compound; symmetry; system; method; remark; result; observed
Rb3BAs2; #15; -; HISS; -; calculated band gap 2.18 eV; -
AgMg5Ba6 (100) surface; #65; 9.0 Å thick film; r2SCAN+SOC; -; work function 2.52 eV; -
SnPt7; #225; antimony at the tin position (SbSn), site fraction 1/4; vdW-DF2; -; density of states within about 0.4 eV of the Fermi level 1.156 states/eV per atom; -
delafossite silver aluminate; #166; antimony at the aluminum position (SbAl), site fraction 1/16; r²SCAN; -; substitution energy 7.38 eV; -
CoI2O6; #4; sulfur at the oxygen position (SO) (site 1 of 6), site fraction 1/24; HSE; -; "calculated widest gap near the Fermi level 3.816 eV; calculated gap between filled and empty levels 3.816 eV; net spin moment of the cell 12 μB; largest spin moment on one atom 2.715 μB"; undoped CoI2O6 (P21): band gap 3.7 eV (powder, optical absorption edge)
Zn2NbMg; #123; neutral magnesium-on-niobium antisite defect (MgNb), supercell size: 32 atoms, reference: pure elements; PET-MAD-S 1.6 (machine-learned potential); -; defect formation energy 0.09 eV; -
InBiO4; Cmmm; (010) surface, 10.6 Å film; r²SCAN; -; electron affinity 7.18 eV; -
NiGaO3; -; (001) film, about 9 Å thick ({0001} on the underlying hexagonal axes), with Sc for the outermost Ga; r²SCAN; -; ionization potential 6.57 eV; -
Mo2TaTi (110) surface; #99; 4.4 Å thick film; HSE; -; calculated band gap 0.00 eV; -
Sn2GeCl8; P21/c; -; HSE; -; hole mass (harmonic mean over directions) 1.000 m_e; -
HgMgO2; #15; -; GGA-PBEsol; -; bulk modulus 99 GPa; -
AlCoIrMn; #216; neutral iridium vacancy (VIr), 32-atom simulation cell; HSE; -; "density of states within about 0.4 eV of the Fermi level 0.361 states/eV per atom; spin polarisation near the Fermi level -24.24 %; net spin moment of the cell 39.24 μB; largest spin moment on one atom 3.868 μB"; -
RbZnI3; C2/m; (001) surface, 11.7 Å film; GGA-PBEsol; -; surface energy 0.05 J/m²; -
AlV8Nb3; #156; neutral aluminum-on-niobium antisite defect (Al_Nb) (next to 1 Al, 3 Nb and 12 V), 36-atom simulation cell; BEEF-vdW; -; density of states within about 0.4 eV of the Fermi level 1.207 states/eV per atom; -
ZnAg2Cu3; #65; -; MACE-MPA-0 (machine-learned potential); -; energy of formation 0.04 eV per atom; -
Ni3Te2Se4; C2/m; (110) surface, 10.8 Å film; r²SCAN; -; "mean distance to the nearest neighbour 2.373 Å; distance between the film's outermost nuclei 10.16 Å; shortest distance between two atoms 2.245 Å"; -
SnMn2S6; #12; neutral manganese interstitial (Mn_i), 27-atom simulation cell; PBEsol+DMFT; -; "largest lasting moment of a d shell in the paramagnet 4.553 μB; largest instantaneous moment of a d shell 4.603 μB"; -
Ti4CoCu3; I4mm; neutral Ti vacancy (site 2 of 3), 32-atom cell; GGA-PBEsol; -; density of states within about 0.4 eV of the Fermi level 0.933 states/eV per atom; -
MgTi; P4/nmm; (101) surface, 16.4 Å film; rVV10; -; density of states within about 0.2 eV of the Fermi level 0.826 states/eV per atom; -
CaSr3S2Cl4; #6; -; PET-OMat-S+D3(BJ) (machine-learned potential); -; volume 28.3 Å³ per atom; -
Fe11Si5; #221; tin at the iron position (SnFe) (next to 8 Fe), Sn doping level: 9.09%; r²SCAN; -; "lattice constant a 5.597 Å; mean distance from the doped site to its 8 nearest neighbours 2.486 Å; change in volume per atom 3.387 %"; -
Y3AsS2; P-3m1; -; r²SCAN; -; energy of formation -2.17 eV per atom; -
Zn3Zr2Hf; #123; -; r2SCAN+SOC; doubtful: it includes the strain energy of another functional's geometry; energy of formation -0.30 eV per atom; -
SrMg2Zn2In2; R-3m; (11-20) surface, 11.5 Å film; r2SCAN+D3(BJ)+SOC; doubtful; density of states within about 0.2 eV of the Fermi level 0.426 states/eV per atom; -